Cr3S4 (I41/amd) by r2SCAN → volume 17.9 Å³/atom; vs experimental value: Cr3S4 (C2/m): volume 15.71 Å³/atom (diffraction)
H1 Mn2 Na1 O4 (#2) by r2SCAN+U+rVV10 → volume 10.5 Å³/atom
Ba2 Co2 O5 (#9) by r2SCAN → volume 14.6 Å³/atom
Fe1 Na2 O3 (#63) by r2SCAN → volume 15.4 Å³/atom
In2 Li1 Na1 Sn2 (#115) by r2SCAN → volume 26.9 Å³/atom
Cs2 Se3 Sn1 (#12) by r2SCAN → volume 41.2 Å³/atom; vs experimental value: volume 41.20 Å³/atom (diffraction)
Cr2 Mn1 O6 (#4) by r2SCAN+U → volume 9.3 Å³/atom
Bi1 Hf5 (#189) by r2SCAN → volume 22.6 Å³/atom
double perovskite Ba2NiMoO6 by HSE06 → volume 13.0 Å³/atom; vs experimental value: volume 13.03 Å³/atom (diffraction)
double perovskite Sr2ScNbO6 (#14) by r2SCAN → volume 13.1 Å³/atom
Ga3 La1 Ru2 (#191) by r2SCAN → volume 17.9 Å³/atom
Cu1 Mn1 O3 (#204) by r2SCAN → volume 9.6 Å³/atom